Calculated properties

Li8Te3O (space group #221) by DFT (PBEsol) -> directionally averaged hole effective mass (harmonic mean) 0.606 m_e, Γ-point frequency of the computational cell's topmost phonon branch 488.8 cm-1
ordered Cd0.5Zn0.5O (space group #115) by r2SCAN meta-GGA -> directionally averaged hole effective mass (harmonic mean) 0.226 m_e
antifluorite lithium telluride (space group #225) by PBE+D3(BJ) -> directionally averaged hole effective mass (harmonic mean) 0.459 m_e
Ga2AlAs3 (space group #119) by revPBE+D3(BJ) -> directionally averaged hole effective mass (harmonic mean) 0.136 m_e
antifluorite Rb2S (space group Fm-3m), +1.6% biaxial strain in the (001) plane, other dimensions held by MS2 (remark: doubtful) -> directionally averaged hole effective mass (harmonic mean) 3.586 m_e
GeSiC2 (space group P-4m2), +0.5% uniaxial strain along [001] by revPBE+D3(BJ) -> directionally averaged hole effective mass (harmonic mean) 0.426 m_e
ordered K0.75Na0.25I (space group #221) by r2SCAN meta-GGA -> directionally averaged hole effective mass (harmonic mean) 0.974 m_e
zinc-blende boron phosphide, at 10 GPa by DFT (PBE) -> directionally averaged hole effective mass (harmonic mean) 0.282 m_e, Hill-averaged shear modulus GH 175.0 GPa, VRH Young's modulus 405.8 GPa, single-crystal elastic constant C11 384.5 GPa, single-crystal elastic constant C12 105.5 GPa [observed: BP (F-43m) at ambient pressure: shear modulus = 157 GPa (polycrystal, derived from nanoindentation modulus and X-ray bulk modulus), Young's modulus = 362 GPa (polycrystal, nanoindentation); BP (cubic, F-43m) at ambient pressure: C11 = 315 GPa (single crystal, 298 K); BP (zincblende, F-43m) at ambient pressure: C12 = 100 GPa (298 K, Brillouin scattering)]
HfNiGe (space group #216), -3.6% biaxial strain parallel to (001), zero out-of-plane strain by LDA (VWN) -> directionally averaged hole effective mass (harmonic mean) 0.543 m_e
GaBP2 (space group #160) by r2SCAN meta-GGA -> directionally averaged hole effective mass (harmonic mean) 0.262 m_e
rock-salt calcium sulfide by SCAN -> directionally averaged hole effective mass (harmonic mean) 0.522 m_e
ceria (CeO2) by WC -> directionally averaged hole effective mass (harmonic mean) 1.418 m_e